Task: estimate the TM result for ordered Mg0.5Zn0.5Pd (Cmmm).
Answer: volume 14 Å³ per atom

Task: estimate the r²SCAN+D3(BJ)-ATM result for SrVP2O8 (C2/m).
Answer: volume 13 Å³ per atom

Task: estimate the rVV10 result for RaAlInBr6 (R3).
Answer: volume 37 Å³ per atom

Q: What does DFT (LDA) give for calcium titanate (CaTiO3) (Imma)?
A: The volume is 11 Å³ per atom.
In experiments on CaTiO3 (Pnma), the volume is 11.17 Å³/atom (diffraction).

Q: What does DFT (PBEsol) give for Sc3RuAg2 (P4/mmm) (+1% axial strain in the [001] direction)?
A: The volume is 18 Å³ per atom.

Task: estimate the MACE-MPA-0 (machine-learned potential) result for Hf3Ru2Fe (P4/mmm).
Answer: volume 17 Å³ per atom

Task: estimate the DFT (LDA) result for Ge2SiC (P-4m2) (+0.75% axial strain in the [110] direction).
Answer: volume 16 Å³ per atom

Q: What does OFR2 give for MoSi2C3 (P3m1)?
A: The volume is 11 Å³ per atom.

Task: estimate the B3LYP result for GaIn4P2As3 (I-4m2).
Answer: volume 27 Å³ per atom

Q: What does PET-OMat-S (machine-learned potential) give for SrLaPd2As2 (P-3m1)?
A: The volume is 24 Å³ per atom.

Task: estimate the PET-OMat-S (machine-learned potential) result for Rb3Ag3Sb2 (R-3m).
Answer: volume 35 Å³ per atom

Q: What does SCAN+rVV10 give for Mg3N2 (P63/mmc) (+3% biaxial strain in the (0001) plane)?
A: The volume is 13 Å³ per atom.

Task: estimate the PET-OMAD-S (machine-learned potential) result for MgCd2Hg2Te5 (Imm2).
Answer: volume 34 Å³ per atom

Task: estimate the DFT (PBEsol) result for potassium metagallate (KGaO2) (P-3m1).
Answer: volume 12 Å³ per atom
As measured, KGaO2 (Pbca) has a volume of 15.07 Å³/atom (diffraction).

Q: What does hybrid DFT (HSE06) give for Sc4AlGaN2 (P-6m2)?
A: The volume is 16 Å³ per atom.

Q: What does PET-OMat-S (machine-learned potential) give for Ni2PdCu3P6 (R-3)?
A: The volume is 14 Å³ per atom.

Q: What does DFT (r2SCAN) give for TiTa2Mo (Fm-3m)?
A: The volume is 17 Å³ per atom.

Task: estimate the SG4 result for NiRu2 (P-3m1).
Answer: volume 13 Å³ per atom

Q: What does HSE06+D3(BJ) give for TiSnPtS6 (R3) (P = 6 GPa)?
A: The volume is 18 Å³ per atom.

Q: What does DFT (r2SCAN) give for SrGeTeO6 (P312)?
A: The volume is 14 Å³ per atom.
In experiments on it, the volume is 13.34 Å³/atom (diffraction).

Task: estimate the MACE-MPA-0 (machine-learned potential) result for infinite-layer SrCuO2 (P4/mmm).
Answer: volume 14 Å³ per atom

Q: What does MACE-MPA-0 (machine-learned potential) give for V7Pt (Im-3m)?
A: The volume is 14 Å³ per atom.

Task: estimate the hybrid DFT (HSE06) result for CoPd5 (Cmmm).
Answer: volume 15 Å³ per atom

Task: estimate the r²SCAN+SOC result for BSi2As (I-42d) (ε_biax = +1% in the (100) plane).
Answer: volume 16 Å³ per atom